With MACE-MPA-0 (machine-learned potential), we obtain for Zr₃GeO₈ (P4̄3m) a polycrystalline longitudinal elastic wave velocity vl of 7.621 km/s, a transverse wave speed cT in a polycrystalline solid of 3.740 km/s and an elastic-constant Debye temperature TD of 558.1 K.
Calculations on Si (Ia3̄) (under an applied pressure of 6 GPa) with DFT (PBEsol) yield a polycrystalline longitudinal elastic wave velocity vl of 8.521 km/s, a transverse wave speed cT in a polycrystalline solid of 4.776 km/s and an elastic-constant Debye temperature TD of 616.3 K. Measurements on Si (Fd-3m) at ambient pressure find a longitudinal speed of sound of 8429 m/s and a transverse speed of sound of 5.84 km/s. Measurements on Si (Ia-3) at ambient pressure find a Debye temperature of 517 K (polycrystal, calorimetric, low-temperature heat capacity).
With PET-MAD-S 1.6 (machine-learned potential), we obtain for MgHfCu₄ (F4̄3m) a polycrystalline longitudinal elastic wave velocity vl of 4.823 km/s, a transverse wave speed cT in a polycrystalline solid of 2.627 km/s and an elastic-constant Debye temperature TD of 361.1 K.
With DFT (PBEsol), we obtain for Ti2CrMo3 (R-3m) a polycrystalline longitudinal elastic wave velocity vl of 6.208 km/s, a transverse wave speed cT in a polycrystalline solid of 2.959 km/s and an elastic-constant Debye temperature TD of 396.8 K.
With DFT (PBEsol), we obtain for In₃GaAl₂As₆ (Pmm2) a polycrystalline longitudinal elastic wave velocity vl of 4.612 km/s, a transverse wave speed cT in a polycrystalline solid of 2.548 km/s and an elastic-constant Debye temperature TD of 287.6 K.
Calculations on Ti2GaAl3 (Cmmm) with DFT (PBEsol) yield a polycrystalline longitudinal elastic wave velocity vl of 7.144 km/s, a transverse wave speed cT in a polycrystalline solid of 4.327 km/s and an elastic-constant Debye temperature TD of 572.0 K.
Calculations on BaSi2 (P4332) with r2SCAN meta-GGA yield a polycrystalline longitudinal elastic wave velocity vl of 5.089 km/s, a transverse wave speed cT in a polycrystalline solid of 3.035 km/s and an elastic-constant Debye temperature TD of 339.9 K. In the lab, BaSi2 (Pnma) shows a longitudinal speed of sound of 4.1 km/s (measured sound velocity) and a Debye temperature of 260 K.
Calculations on TiInSi (Cmcm) with DFT (PBEsol) yield a polycrystalline longitudinal elastic wave velocity vl of 5.399 km/s, a transverse wave speed cT in a polycrystalline solid of 2.953 km/s and an elastic-constant Debye temperature TD of 381.0 K.
With r2SCAN meta-GGA, we obtain for GaAl₂P₂N (Imm2) a polycrystalline longitudinal elastic wave velocity vl of 7.714 km/s, a transverse wave speed cT in a polycrystalline solid of 4.381 km/s and an elastic-constant Debye temperature TD of 566.7 K.
Calculations on Rb3Sc3Te4Se2 (C2/m) with DFT (PBEsol) yield a polycrystalline longitudinal elastic wave velocity vl of 3.611 km/s, a transverse wave speed cT in a polycrystalline solid of 2.082 km/s and an elastic-constant Debye temperature TD of 219.6 K.
With DFT (PBEsol), we obtain for TaNbW8Mo2 (Cm) (remark: doubtful: it relaxed to a cell whose proportions differ from the given one's by over 8%) a polycrystalline longitudinal elastic wave velocity vl of 5.303 km/s, a transverse wave speed cT in a polycrystalline solid of 2.835 km/s and an elastic-constant Debye temperature TD of 375.1 K.
Calculations on In₃GaTeSeS₂ (Pm) with DFT (PBEsol) (remark: doubtful: it relaxed to a cell whose proportions differ from the given one's by over 8%) yield a polycrystalline longitudinal elastic wave velocity vl of 3.298 km/s, a transverse wave speed cT in a polycrystalline solid of 1.914 km/s and an elastic-constant Debye temperature TD of 216.6 K.